SrPd2As2 (strontium palladium arsenide) (I4/mmm, no. 139) by DFT (PBEsol) → theoretical band gap E_g 0.00 eV; vs experiment: band gap = 0 eV (a metal, no gap)
Hf2Zr2S5Se3 (Cm, no. 8), 2D sheet, 1 ML by DFT (r2SCAN) → theoretical band gap E_g 0.93 eV
MoSeTe (Cm) by GLLB-SC → theoretical band gap E_g 0.98 eV
YInAl2N4 (R3m), (11-20) surface, 4.7 Å film by DFT (PBE) → theoretical band gap E_g 1.03 eV
ordered CdS0.2Te0.8(11-20) surface (R3m, no. 160), film 9.0 angstroms in thickness by PBE+D3 → theoretical band gap E_g 1.64 eV
ordered NaBr0.5Cl0.5 (P4/mmm, no. 123) by GW (G0W0@PBEsol) → theoretical band gap E_g 7.10 eV
lithium arsenide (Li3As) (P6/mmm, no. 191) by HSE06@PBE → theoretical band gap E_g 1.54 eV
intermetallic RuIr(10-10) surface (P-3m1, no. 164), film 7.0 angstroms in thickness by DFT (PBEsol) → theoretical band gap E_g 0.00 eV
Sb2SSeTe(010) surface (P21/m, no. 11), film 8.1 angstroms in thickness by DFT (PBE) → theoretical band gap E_g 1.21 eV
Al3As2Sb(11-20) surface (P3m1, no. 156), film 10.3 angstroms in thickness by HSE06@PBE → theoretical band gap E_g 1.10 eV
ordered PbS0.8Te0.2 (R-3m, no. 166) by HSE03 → theoretical band gap E_g 0.85 eV
Be3ZnSTeSe2 (Cm), (010) surface, 11.4 Å film by DFT (PBEsol) → theoretical band gap E_g 1.63 eV
chalcopyrite silver gallium sulfide(110) surface, film 10.0 angstroms in thickness by PBE0@PBE → theoretical band gap E_g 3.56 eV; vs experiment: bulk AgGaS2 (I-42d): band gap = 2.56 eV
manganese bismuth (MnBi) (P63/mmc, no. 194), (11-20) surface plane, film 8.3 angstroms in thickness by DFT (PBEsol) → theoretical band gap E_g 0.00 eV; vs experiment: bulk MnBi (low-temperature phase, NiAs type, P63/mmc): band gap = 0 eV (metallic, no gap)
VW2Si6 (vanadium tungsten silicide) (Immm, no. 71) by DFT (PBE) → theoretical band gap E_g 0.00 eV
rock-salt indium nitride by DFT (LDA) (remark: doubtful: so small a gap may close between the k-points) → theoretical band gap E_g 0.03 eV; vs experiment: InN (P63mc): band gap = 0.67 eV (direct)